Calculated properties

KPbF3 (R3c) by DFT-r2SCAN -> net magnetization 0.0 μB/atom
TbAuSn (P63mc) by DFT-r2SCAN (remark: 4f moments left out) -> net magnetization 0.0 μB/atom
SrBiCuS3 (P4/nmm) by DFT-r2SCAN -> formation energy -1.0 eV per atom
iron monoboride (Pm-3m) by DFT-PBE -> formation energy -0.1 eV per atom; vs measured: FeB (Pnma): formation enthalpy = -0.3783 eV/atom (quoted from thermochemical reference data)
titanium dibromide (P-3m1) by r²SCAN+U+rVV10 -> current spin polarization along the optimal direction 0.0 %, largest altermagnetic splitting between spin-up and spin-down bands 0.00 eV, average altermagnetic (AM) splitting of opposite-spin bands 0.000 eV
strontium metavanadate (C2/m) by r²SCAN+rVV10 -> formation energy -2.8 eV per atom
YPd2Al3 (P6/mmm) by DFT-r2SCAN -> calculated density 6.07 g/cm^3, E_hull (compound itself excluded from the hull) -35 meV atom⁻¹, crystal binding energy relative to isolated atoms 4.75 eV per atom, density of states at the Fermi energy 0.37 per eV per atom
Sc2Zr2As3S (P4/mmm) by DFT-r2SCAN -> K0 111 GPa
HfZr2O5Te (Pmmn) by DFT-r2SCAN -> net magnetization 0.0 μB/atom
BaBiAuO2 (P21/m) by r²SCAN+rVV10 -> calculated density 8.68 g/cm^3, crystal binding energy relative to isolated atoms 4.39 eV per atom
Rb2GeS3 (C2/m) by DFT-r2SCAN -> high-frequency dielectric constant ε∞ (r2SCAN) 3.47
CoCl2·2H2O (Immm) by DFT-PBE -> net magnetization 0.0 μB/atom; vs measured: CoH4(ClO)2 (C2/m): saturation moment per atom = 0.3333 μB (in a saturating field, 4 K, magnetization)